| compound | symmetry | system | observed | functional | result |
|---|---|---|---|---|---|
| InS | - | sheet, +2.4% uniaxial strain along a shortest lattice vector | - | r2SCAN | E_vac − E_CBM 4.40 eV |
| CrMn3Ge4 | R3 | - | - | r2SCAN | N(E) within ~0.2 eV of E_F 0.436 states/eV per atom; spin polarisation near the Fermi level -35.94 %; max. atomic spin moment m_s 2.809 μ_B |
| Na2HfMoO6 | R3 | uniaxial strain ε = +1.5% along [1-100] | - | PBE0@PBE | computed band gap E_g 4.03 eV |
| InGa2P3 | Imm2 | at 4 gigapascals | - | HSE06@PBE | computed band gap E_g 2.10 eV |
| CuNi2O4 | Fd-3m | - | - | PET-OMat-S (machine-learned potential) | volume per atom 10.1 Å³ per atom |
| VSn2S6 | P-3m1 | uniaxial strain ε = +1.5% along [0001] | - | rev-vdW-DF2 | net magnetic moment μ 0.11 μB per atom |
| CaCd2As2 | P-3m1 | -1.5% (0001) biaxial strain | - | PBE+D3(BJ) | computed band gap E_g 0.22 eV |
| TaWCo6 | P4/mmm | +1.6% (001) biaxial strain | - | PBEsol | volume per atom 11.5 Å³ per atom |
| wurtzite InN | - | +0.75% (10-10) biaxial strain | unstrained InN (P63mc): volume = 15.39 Å³/atom (diffraction) | PBEsol | volume per atom 15.6 Å³ per atom |
| MgCd2Hg3Te6 | P3m1 | - | - | PBEsol | ΔH_f -0.33 eV atom⁻¹ |
| Ni2TlS2 | I4/mmm | - | band gap = 0 eV (ThCr2Si2-type tetragonal, metallic, no gap) | PBEsol | computed band gap E_g 0.00 eV |
| alpha-Sn | Fd-3m | - | volume = 34.19 Å³/atom (diffraction) | GFN1-xTB (tight binding) | volume per atom 34.4 Å³ per atom |